First-principles data

- AtBiS in P21/m, monoclinic, uniaxial strain ∥ [100]: +1.5%: r²SCAN+D3(BJ) average volume per atom 36.7 Å³/atom
- MoW3 in Immm: PET-OMat-S (machine-learned potential) average volume per atom 16.1 Å³/atom
- Na2Li2SnO4 in C2/m, +3% uniaxial strain along [100]: GGA-PBEsol average volume per atom 12.1 Å³/atom
- SZn in R3m, rhombohedral, +1.5% (0001) biaxial strain: r²SCAN+D3(BJ)-ATM average volume per atom 19.8 Å³/atom [expt.: unstrained SZn (10-layer polytype, P63mc): volume = 19.76 Å³/atom (diffraction)]
- Se2Te in C2, monoclinic, at a pressure of 2 GPa: r²SCAN+rVV10 average volume per atom 26.5 Å³/atom
- ordered Nb0.75Ta0.25Mo in P4/mmm, tetragonal: MACE-MPA-0 (machine-learned potential) average volume per atom 16.9 Å³/atom
- In3GaPSb3 in R3m: PET-MAD-S 1.6 (machine-learned potential) average volume per atom 31.0 Å³/atom
- Rh3Sn in I4/mmm, tetragonal, -2% (100) biaxial strain: SevenNet-l3i5 (machine-learned potential) average volume per atom 15.5 Å³/atom
- WNbCN in Pmma: r²SCAN average volume per atom 10.5 Å³/atom
- ordered Ge0.25Si0.75 in Cmme, orthorhombic: HSE average volume per atom 21.9 Å³/atom
- GaH6Y in R-3m, rhombohedral: GAM average volume per atom 9.2 Å³/atom
- BaGa2O4 in Fd-3m: r²SCAN+D4 average volume per atom 13.3 Å³/atom
- Cs3In2LaS6 in Cm, monoclinic: GGA-PBEsol average volume per atom 27.9 Å³/atom
- ordered Rb0.25Li1.75O in P-43m, cubic: r²SCAN average volume per atom 10.5 Å³/atom
- B4InN4P in R3m, rhombohedral: BEEF-vdW average volume per atom 8.9 Å³/atom
- FeSi-type AlPd: GGA-PBEsol average volume per atom 14.3 Å³/atom
- C4Ta3Ti2V in C2, monoclinic: r²SCAN average volume per atom 12.3 Å³/atom
- CuLa5 in P4/mmm, tetragonal: SevenNet-l3i5 (machine-learned potential) average volume per atom 33.0 Å³/atom
- Al4NP3 in Amm2, orthorhombic, +1.5% (001) biaxial strain: GFN1-xTB (tight binding) average volume per atom 19.6 Å³/atom
- PtSb2Zr6 in P-62m, hexagonal, +2.4% (11-20) biaxial strain: GGA-PBEsol average volume per atom 21.9 Å³/atom
- CdF4Rb2 in I4/mmm, tetragonal: rMS-RPBEl average volume per atom 21.4 Å³/atom
- AuInNi in Imma, orthorhombic: r²SCAN average volume per atom 18.3 Å³/atom
- InCdBiBr4Cl2 in C2: r²SCAN average volume per atom 34.8 Å³/atom
- Bi2CuO6Ru in R3, rhombohedral: r²SCAN (remark: not the ground state; doubtful: this method may have relaxed the cell to another structure than the given one) average volume per atom 12.6 Å³/atom
- HfZr2 in P6/mmm, hexagonal: GGA-PBEsol average volume per atom 21.8 Å³/atom
- Cl4OOsTl in C2/m, monoclinic: SCAN+rVV10 average volume per atom 21.5 Å³/atom
- Ir3Zn in Cmmm, orthorhombic: r²SCAN+SOC average volume per atom 14.1 Å³/atom
- Li2HgSnSeTe3 in Cm, +0.8% uniaxial strain along [010]: PET-OMat-S (machine-learned potential) average volume per atom 32.0 Å³/atom
- Pt3Ta in Pm-3m, cubic: EAM (force field) average volume per atom 15.8 Å³/atom [expt.: Pt3Ta (Pmmn): volume = 15.39 Å³/atom (diffraction)]
- ordered Sc3Cu2Al0.5In0.5 in I4/mmm, tetragonal: r²SCAN average volume per atom 18.3 Å³/atom
- BiCu2O6Y in R3, rhombohedral: r²SCAN+rVV10 (remark: doubtful) average volume per atom 11.0 Å³/atom
- Al2PSb in Pmc21: r²SCAN average volume per atom 24.6 Å³/atom